According to GAM, In$_{4}$Al$_{2}$Sb$_{3}$As$_{3}$ (space group P-4m2, #115) has an average volume per atom of 32.1 Å³/atom.
At the DFT-HSE06 level, ordered Sr$_{1.5}$Ca$_{1.5}$Pb$_{5}$ (space group C2, #5) shows an average volume per atom of 32.4 Å³/atom.
At the PET-OMAD-S (machine-learned potential) level, Cu2ZnSiSSe3 (space group Cm) (Cm order with 67% unlike pairs) shows an average volume per atom of 19.9 Å³/atom.
At the MS-PBEl level, Ag$_{2}$AuIn$_{4}$ (space group C2/m, #12) shows an average volume per atom of 22.9 Å³/atom.
At the r2SCAN+D4 level, CH4N2S (space group P21/c) shows an average volume per atom of 11.6 Å³/atom. Experiment gives CH4N2S (P21/c) a volume of 11.88 Å³/atom (diffraction).
At the rigid-ion Morse (force field) level, CaZnO$_{2}$ (space group Pmmn, #59) (+2.4% biaxial strain in the (001) plane) shows an average volume per atom of 11.8 Å³/atom.
At the r2SCAN+D3(BJ) level, Ta2Mo2S7Te (space group P3m1) (+1% uniaxial strain along [1-100]) shows an average volume per atom of 19.6 Å³/atom.
According to DFT-HSE06, In3S4 (space group P-43m) has an average volume per atom of 28.2 Å³/atom. Experiment gives In3S4 (Fd-3m) a volume of 22.02 Å³/atom (diffraction).
According to DFT-PBEsol, Zr$_{5}$N$_{4}$ (space group R-3m, #166) has an average volume per atom of 13.1 Å³/atom.
According to DFT-PBEsol, YLuTa2N4O2 (space group Fmm2) has an average volume per atom of 12.0 Å³/atom.
At the DFT-HSE06 level, Zr$_{6}$RuC (space group P-1, #2) shows an average volume per atom of 19.7 Å³/atom.
At the r2SCAN+D3(BJ) level, C$_{2}$N$_{2}$S$_{3}$ (space group Pnma, #62) (at 8 GPa) shows an average volume per atom of 14.4 Å³/atom. Experimentally, C2N2S3 (Pnma) at ambient pressure has a volume of 19.37 Å³/atom (diffraction).
At the r2SCAN+D3(BJ) level, CH$_{7}$N$_{7}$O$_{4}$ (space group Pc, #7) (-1% biaxial strain in the (001) plane) shows an average volume per atom of 8.9 Å³/atom. Experiment gives unstrained CH7N7O4 (Pc) a volume of 9.59 Å³/atom (293 K, diffraction).
At the PET-MAD-S 1.6 (machine-learned potential) level, Pd$_{5}$AuBi (space group P4/mmm, #123) shows an average volume per atom of 17.7 Å³/atom.
According to vdW-DF-C09, Pt$_{3}$Rh$_{2}$CuAl$_{6}$ (space group Cmmm, #65) has an average volume per atom of 13.9 Å³/atom.
According to DFT-HSE06, Sc$_{2}$Nb$_{2}$Fe$_{2}$SiGe$_{3}$ (space group Cm, #8) (-1.5% biaxial strain in the (100) plane) has an average volume per atom of 15.4 Å³/atom.
According to rev-vdW-DF2, Ti$_{2}$SnS$_{6}$ (space group P-3m1, #164) has an average volume per atom of 20.3 Å³/atom.
According to TM, wolframite-type MgWO$_{4}$ has an average volume per atom of 11.0 Å³/atom. As measured, it has a volume of 10.98 Å³/atom (diffraction).
At the r2SCAN-L level, CaFeNiSi$_{2}$ (space group I-4m2, #119) (-3% biaxial strain in the (001) plane) shows an average volume per atom of 14.5 Å³/atom.
At the DFT (LDA) level, MgHgZnS3 (space group P3m1) shows an average volume per atom of 22.0 Å³/atom.
According to PET-OMat-S (machine-learned potential), niccolite (NiAs) (-1.5% biaxial strain in the (10-10) plane) has an average volume per atom of 14.2 Å³/atom. Experiment gives unstrained NiAs (P63/mmc) a volume of 14.07 Å³/atom (diffraction).
At the DFT-PBEsol level, Na$_{2}$TlAsO$_{4}$ (space group I-42m, #121) shows an average volume per atom of 15.5 Å³/atom.
According to DFT-HSE06, Zr6FeCd5 (space group Immm) (at 2 GPa) has an average volume per atom of 20.2 Å³/atom.
At the DFT (LDA) level, SrNbPO$_{2}$ (space group P4/mmm, #123) shows an average volume per atom of 16.0 Å³/atom.